In experiments on PbCl2 (Pnma) at ambient pressure, the volume is 25.91 Å³/atom (diffraction). With PET-OMAD-S (machine-learned potential), we obtain for cotunnite (PbCl2) (Pnma) (at 4 GPa) a mean atomic volume of 23.1 Å³/atom.